Simulation summary

With PET-MAD-S 1.6 (machine-learned potential), we obtain for wurtzite GaP (No. 186) (+1.5% (11-20) biaxial strain) an average volume per atom of 20.7 Å³ per atom. Experimentally, unstrained GaP (F-43m) has a volume of 20.24 Å³/atom (diffraction). With PBE0+SOC, we obtain for Mg2CdHgZnS5 (Cm) an average volume per atom of 23.1 Å³ per atom. Calculations on FrTlIBr (No. 10) with PET-MAD-S 1.6 (machine-learned potential) (remark: doubtful: it relaxed to a cell whose proportions differ from the given one's by over 8%) yield a G_Hill of 4.29 GPa, a VRH-averaged elastic modulus E of 11.49 GPa, a highest Γ-point phonon frequency of the simulation cell of 73.57 cm-1, an E_mix (ref. FrTlBr₂ and FrTlI₂, both R-3m) of 14.87 meV atom⁻¹, a ν_H of 0.338 and a longitudinal sound velocity v_l (polycrystalline) of 1.784 km s⁻¹. Calculations on CsKPdC2 (P3m1) (on the lattice of RbKPdC2) with DFT (r2SCAN) yield a lowest q = 0 optical phonon frequency ν_opt (minus sign if imaginary) of 39.91 cm-1. Calculations on Cu₂N₂C₂SO (No. 6) with rVV10 (remark: without LO-TO splitting) yield a highest Γ-point phonon frequency of 2153 cm-1. With SCAN, we obtain for Ag (+0.8% axial strain in the [111] direction) a ρλ perpendicular to the c-axis of 8.434 10⁻¹⁶ Ω m², a ρλ figure of merit for c-axis transport of 8.473 10⁻¹⁶ Ω m², a total energy per atom referenced to zero strain of 0.257 meV atom⁻¹ and a stress along the uniaxial loading direction (positive for tension) of 0.865 GPa. With DFT (r2SCAN), we obtain for Y₄HfZrZn₆ (No. 12) an average volume per atom of 20.9 Å³ per atom. Calculations on ordered PdGe₀.₄Si₀.₆ (No. 123) with DFT (PBEsol) yield a formation energy from the elements of -0.37 eV atom⁻¹. Calculations on In₃Al₂Bi₂ (No. 12) (fixed In₃Ga₂Bi₂ cell) with DFT (r2SCAN) (remark: doubtful: it relaxed to a cell whose proportions differ from the given one's by over 8%) yield a lowest q = 0 optical phonon frequency ν_opt (minus sign if imaginary) of 16.77 cm-1. Calculations on Ca₄O₃F₂ (No. 12) with DFT (PBEsol) yield a lowest q = 0 optical phonon frequency ν_opt (minus sign if imaginary) of 129.3 cm-1, a mean clamped-ion dielectric constant of 3.019, a mean phonon thermal conductivity κ_ph at a temperature of 300 K of 6.612 W/m-K, an orientation-averaged phonon thermal conductivity at 300 K for isotopically pure material of 6.661 W/m-K and a n_∞ (orientational average) of 1.738. Calculations on PbCd₂Te₃ (No. 9) with DFT (r2SCAN) yield a hole effective mass m_h* harmonically averaged over directions of 0.659 m0, a G_Hill of 4.24 GPa, a VRH-averaged elastic modulus E of 12.03 GPa, a ν_H of 0.420 and a longitudinal sound velocity v_l (polycrystalline) of 2.283 km s⁻¹. With DFT (PBEsol), we obtain for Cs₂H₂SSe (No. 6) a lowest q = 0 optical phonon frequency ν_opt (minus sign if imaginary) of 14.55 cm-1, a mean clamped-ion dielectric constant of 3.086 and a n_∞ (orientational average) of 1.757. Calculations on Ba₂N₂I (No. 15) with hybrid DFT (HSE06) yield a calculated VBM–CBM gap of 0.00 eV. Calculations on cubic CaSiO₃ perovskite (+2% axial strain in the [001] direction) with DFT (LDA) yield an average volume per atom of 8.9 Å³ per atom. Experiment gives unstrained CaSiO3 (P-1) a volume of 13.26 Å³/atom (diffraction). With hybrid DFT (HSE06), we obtain for In4SbPBi2 (I-4) (+2% biaxial strain in the (001) plane) a calculated VBM–CBM gap of 0.00 eV. With DFT (LDA), we obtain for Pd₂SO (No. 69) an average volume per atom of 14.7 Å³ per atom.